First-principles data

| crystal | symmetry | system | theory | remark | result | experiment |
|---|---|---|---|---|---|---|
| rhombohedral ordered GeS0.5Se0.5 | R-3m, no. 166 | - | DFT-LDA | - | bulk modulus 74 GPa | - |
| tetragonal BaMnPb2 | I4/mmm, no. 139 | - | DFT (PBEsol) | - | density 8.131 g/cm³; mean distance to the nearest neighbour 3.054 Å; lattice constant a 4.567 Å; lattice constant c 23.76 Å; mean distance from the Pb site to its 4 nearest neighbours 2.980 Å | - |
| rhombohedral InFeO3 | R32, no. 155 | +3% uniaxial strain along [0001], other dimensions held | DFT (PBE) | - | mean distance to the nearest neighbour 2.064 Å; shortest distance from Fe to its first shell of neighbours 2.005 Å; longest distance from Fe to its first shell of neighbours 2.173 Å | - |
| AlB2-type NbB2 | P6/mmm | - | r2SCAN meta-GGA | - | lowest optical phonon at the zone centre (negative if imaginary) 427.1 cm⁻¹ | - |
| rhombohedral BeSbSe3 | R-3, no. 148 | - | PET-OMAD-S+D3(BJ) (machine-learned potential) | - | shear modulus (Hill average) 17.29 GPa; Young's modulus (Hill average) 45.83 GPa; elastic constant C11 104.4 GPa; elastic constant C12 44.93 GPa; elastic constant C13 26.62 GPa; elastic constant C33 41.08 GPa | - |
| ScYAlN3 | P3m1 | - | DFT (PBEsol) | doubtful: the gap is so narrow that the bands may be inverted | electron effective mass 0.27 m_e | - |
| orthorhombic Mn5FeSn2 | Amm2, no. 38 | - | PET-OMat-S (machine-learned potential) | - | lowest optical phonon at the zone centre (negative if imaginary) 105.2 cm⁻¹ | - |
| wurtzite AlN | P63mc, no. 186 | -2% biaxial strain in the (0001) plane | DFT (PBE) | - | strain normal to the (0001) plane 1.051 % | - |
| rhombohedral MgSiO3 | R3c, no. 161 | +3% uniaxial strain along [0001], other dimensions held | DFT (PBE) | without LO-TO splitting | highest zone-center phonon 779 cm-1 | unstrained MgSiO3 (R-3): highest zone-centre phonon = 802 cm⁻¹ (powder, 293 K, Raman spectroscopy) |
| cubic BaZrO3 | Pm-3m | +1.2% uniaxial strain along [111] | DFT (PBEsol) | without LO-TO splitting | highest zone-center phonon 499 cm-1 | unstrained BaZrO3 (cubic perovskite, Pm-3m): highest zone-centre phonon = 516 cm⁻¹ (single crystal, infrared reflectivity with Kramers-Kronig analysis) |
| orthorhombic Ni3B | Pnma, no. 62 | -1.2% uniaxial strain along [010] | SCAN | - | density of states within about 0.4 eV of the Fermi level 0.848 states/eV per atom | - |
| cubic BN | Fm-3m, no. 225 | - | DFT-LDA | - | calculated smallest direct gap 5.690 eV | BN (hexagonal (h-BN), P63/mmc): smallest direct gap = 6.45 eV (film, doped, 300 K, photocurrent excitation spectroscopy) |